DFT results

Sr2HfS4 (No. 55) by r2SCAN+rVV10 => net magnetic moment μ 0.00 Bohr magnetons per atom
Zr3Co3GaSi2 (No. 62) by DFT-r2SCAN => average volume per atom 15.2 Å3/atom
BaYCuO3 (No. 62) by r2SCAN+rVV10 => net magnetic moment μ 0.00 Bohr magnetons per atom
Ca4TiO5 (No. 166) by DFT-r2SCAN (remark: the magnetic order is undecided) => maximum magnetic moment on an individual atom 1.13 μB, magnetization 0.00 T
chalcopyrite MgSiP2 by DFT-HSE06 => computed smallest valence-to-conduction band separation at the same k-point 1.99 eV, volumetric mass density 2.28 g/cc, E_compound − E_competing phases -68 meV per atom [experiment: band gap = 2.34 eV (chalcopyrite, UV-vis-NIR transmittance), density = 2.3 g/cm³ (chalcopyrite, 298 K, X-ray)]
NaIn4As3 (No. 166) by r2SCAN+rVV10 => computed energy gap 0.00 eV
Fe2S3 (No. 9) by DFT-r2SCAN => average volume per atom 21.3 Å3/atom
LaAlGe3 (No. 166) by DFT-r2SCAN => computed energy gap 0.00 eV
Sc2TiSb2S8 (C2/m), (001) surface by r2SCAN+rVV10 => ionization energy 5.25 eV
MgSi2Se5 (P1) by r2SCAN+rVV10 => average volume per atom 25.5 Å3/atom
RuOs2O6 (No. 136), double counting: following, bands: pbesol, kelvin: 600 by PBEsol+DMFT at 600 K, paramagnetic => energy gap from paramagnetic DMFT 0.0 eV, ratio of the DMFT effective mass to the band mass 1.10, Sommerfeld coefficient γ per formula unit from DMFT 15.9 mJ/(mol K²), largest PM-state long-lived site magnetic moment along one axis calculated with DMFT 0.20 μB, maximum DMFT instantaneous local moment √⟨m_z²⟩ 1.37 μB
La3NbS5 (No. 62) by r2SCAN+rVV10 => volumetric mass density 5.61 g/cc, cohesive energy of the solid 6.01 eV per atom, N(E_F) 0.463 per eV per atom
Be15SiB2C6 (No. 115) by DFT-r2SCAN => average volume per atom 7.2 Å3/atom
Li2SrNiCuN2 (No. 38), (001) surface, non-spin-polarized by DFT-r2SCAN => surface energy per unit area 0.51 J m-2
Co2FeGa (No. 225), (110) surface by DFT-r2SCAN => surface energy per unit area 2.23 J m-2
Na2CuO2 (No. 71) by r2SCAN+U => bulk elastic modulus 74 GPa